First-principles data

Formula	Symmetry	Case	Functional	Remark	Result	lab value
erbium monosilicide (ErSi)	Pnma	(210) surface	r2SCAN	-	surface formation energy 1.24 J/m²	-
PdTl	P63/mmc	-	r2SCAN	-	ρ 11.92 g cm⁻³; decomposition energy ΔEd (compound minus competing phases) 35 meV/atom; cohesive energy per atom 3.30 eV per atom; density of states at the Fermi energy 0.33 per eV per atom	-
NaSrAs	P-62m	-	r2SCAN	-	cell volume per atom 26.9 Å³/atom	volume 27.04 Å³/atom (diffraction)
chromium monoboride (CrB)	Cmcm	nonmagnetic calculation	r2SCAN	-	cell volume per atom 8.2 Å³/atom	CrB (Cmcm): volume 8.55 Å³/atom (diffraction)
CaLaPd	Cmcm	-	r2SCAN+rVV10	-	cell volume per atom 31.2 Å³/atom	-
BiTh2N2	I4/mmm	-	r2SCAN	-	E_form -1.73 eV per atom	-
LaRhAs(112) surface	I41md	-	r2SCAN	-	surface formation energy 0.99 J/m²	-
MgIn7Si4F24	P-43m	-	r2SCAN	-	ρ 3.90 g cm⁻³; decomposition energy ΔEd (compound minus competing phases) 158 meV/atom; cohesive energy per atom 4.33 eV per atom	-
FeIr3(211) surface	Pm-3m	-	r2SCAN	-	surface formation energy 2.71 J/m²	-
Li2HgHfF8	I-4	-	r2SCAN	-	net spin moment 0.00 Bohr magnetons per atom	-
Na2ZrI6	R-3	-	HSE06	-	calculated smallest direct gap 2.67 eV; calculated band-gap energy (incl. SOC) 2.32 eV	-
MnGe2Se4	Cm	-	r2SCAN+rVV10	-	elastic shear modulus 19 GPa; modulus of elasticity 48 GPa	-
Sr2V3O9	Cc	-	r2SCAN+rVV10	-	maximum on-site magnetic moment 0.68 Bohr magnetons; net magnetization 0.00 T; E(lowest non-FM order) − E(FM) -6 meV per magnetic atom	-
Nb2MoCr	Immm	-	r2SCAN	-	net spin moment 0.00 Bohr magnetons per atom	-
LuAM (Lu4Al2O9)	P21/c	point defect F_{i}	r2SCAN	with the framework broken	Eb of one added F atom 1.74 eV	-
antiperovskite Mg3AsN	Pm-3m	point defect V_{N}⁰	r2SCAN	unsure	net moment change per monovacancy (ΔM_vac) 0.00 Bohr magnetons	-
Pd7Au4Hg	P-1	(001) surface	RPBE	-	surface formation energy 0.81 J/m²	-
VTe4	P4/mcc	-	r2SCAN+rVV10	-	maximum on-site magnetic moment 1.83 Bohr magnetons; net magnetization 0.00 T; E(lowest non-FM order) − E(FM) -56 meV per magnetic atom	-
iron ditelluride (FeTe2)	Pa-3	-	r2SCAN	-	elastic shear modulus 37 GPa; modulus of elasticity 81 GPa	-
HfTi4N4(31-2) surface	C2/m	-	RPBE	-	adsorption energy of intact N2 (RPBE) -1.48 eV	-
Sn4GeTe4Se	R3m	-	r2SCAN+rVV10	-	E_form -0.26 eV per atom	-
Mn5Ga2Si	Cmcm	(201) surface	r2SCAN	-	surface formation energy 1.63 J/m²	-
TaVO5	Pnma	-	r2SCAN	-	ρ 4.50 g cm⁻³; decomposition energy ΔEd (compound minus competing phases) -37 meV/atom; cohesive energy per atom 6.67 eV per atom	-
BT4 (BaTi4O9)	Pmmn	(001) surface	r2SCAN	-	H2O adsorption energy with the functional used in this calculation -0.86 eV	-